Calculated properties

PBE+D3(BJ) run on trigonal WSSe [P-3m1], two-dimensional crystal, N = 3 layers (remark: doubtful) finished: IP = 5.17 eV
DFT-LDA run on monoclinic ordered Ga0.8Al0.2P0.8As0.2 [Cm] finished: calculated widest DOS gap near the Fermi level EF = 1.448 eV, calculated electronic gap between occupied and empty levels = 1.448 eV
HSE06@PBE run on wurtzite CdTe, neutral Te-site vacancy (VTe), 36-atom supercell finished: calculated widest DOS gap near the Fermi level EF = 1.688 eV, calculated electronic gap between occupied and empty levels = 1.688 eV; vs experimental value: CdTe (P63mc): band gap = 1.47 eV (film, UV-Vis absorption)
r2SCAN meta-GGA run on chalcostibite-type CuSbSe2(010), 8.1 Å thick layer finished: electron affinity = 4.55 eV; vs experimental value: CuSbSe2 (Pnma): electron affinity = 3.84 eV (hydrazine solution-processed film, from valence band edge plus gap)
BLYP run on cubic ordered AlSb0.75As0.25 [P-43m], neutral Sb-on-As antisite (SbAs), 32-atom supercell finished: calculated widest DOS gap near the Fermi level EF = 1.150 eV, calculated electronic gap between occupied and empty levels = 1.150 eV
GGA-PBEsol run on HfZrO4 [P21] finished: closest atom–atom distance = 2.033 Å
r2SCAN meta-GGA run on monoclinic Hf4Zr3IrSi8 [Pm] finished: average distance d_avg from Zr to the 7 nearest atoms = 2.759 Å
PET-MAD-S 1.6 (machine-learned potential) run on body-centered cubic W(111), 10.1 Å thick layer finished: specific surface energy = 4.00 J m-2; vs experimental value: W (Im-3m): mean surface energy = 2.8 J/m² (crystal-vapor)
GGA-PBE run on monoclinic SrGa2Al2(010) [C2/m], 6.6 Å thick layer (remark: doubtful) finished: D(E) averaged from about 0.2 eV below to about 0.2 eV above EF = 0.551 states/eV per atom
GGA-PBEsol run on Hf3Se5S, two-dimensional crystal finished: calculated bandgap = 0.52 eV
r2SCAN meta-GGA run on monoclinic Sr4CuCoN4 [C2/m] (remark: doubtful) finished: E_form = -0.63 eV per atom
GGA-PBEsol run on Bi3SbSe2Te4 [Cm] finished: a = 20.09 Å, cell length b = 4.275 Å, unit cell dimension c = 7.389 Å, interaxial angle β in the conventional cell = 98.21 deg
GGA-PBE run on Cu4SeSO10 [Cm] (remark: doubtful) finished: D(E) averaged from about 0.4 eV below to about 0.4 eV above EF = 0.354 states/eV per atom
DFT-LDA run on trigonal ordered Sn0.125Si0.875 [P3m1], neutral Sn-site vacancy (VSn), 32-atom supercell finished: D(E) averaged from about 0.4 eV below to about 0.4 eV above EF = 0.220 states/eV per atom
GGA-PBE run on WSTe, Sb substituting for Te in a sheet, 25% Sb finished: geometric thickness (center to center of the outermost atoms) = 3.439 Å, average distance from the impurity site to the 3 nearest atoms = 2.799 Å, relative change in area per atom = 1.319 %
GGA-PBE run on Si2CGe [R3m], neutral Ge-on-C antisite, 28-atom cell finished: D(E) averaged from about 0.4 eV below to about 0.4 eV above EF = 0.087 states/eV per atom
DFT-LDA run on TaC, (001) surface slab, thickness ≈ 13 Å, Mo substituted for the outermost Ta finished: calculated bandgap = 0.00 eV
DFT-LDA run on trigonal RbFeMo2O8 [P-3m1] finished: net magnetization = 0.08 μ_B/atom
PBE+D3(BJ) run on BiSb3SeTe5 [Cm] finished: a = 7.380 Å, cell length b = 4.261 Å, unit cell dimension c = 19.89 Å
GGA-PBE run on WSiC2 [P3m1] finished: D(E) averaged from about 0.4 eV below to about 0.4 eV above EF = 0.294 states/eV per atom
PW91 run on cubic ZnSe finished: calculated bandgap = 1.14 eV; vs experimental value: band gap = 2.58 eV (298 K)
GGA-PBEsol run on alpha-V2O5 finished: a = 3.541 Å, cell length b = 11.53 Å, unit cell dimension c = 4.332 Å; vs experimental value: a = 3.545, b = 11.498, c = 4.345 Å (diffraction, on the paper's own axes)
GGA-PBE run on SiCO4, (010) surface slab, film thickness ~8 Å, plane indexed on the ordered lattice finished: IP = 8.51 eV
MACE-MPA-0 (machine-learned potential) run on monoclinic Co2Ni3Cu [Cm] finished: VRH shear modulus G = 84.78 GPa, polycrystalline Young's modulus (Hill) = 220.4 GPa, max. Γ phonon freq. (computed cell) = 268.7 1/cm, ΔH_mix relative to Co5Cu (Cm) and Ni5Cu (Cm) = -8.259 meV per atom, νH = 0.300, longitudinal wave speed cL in a polycrystal = 5.770 km s⁻¹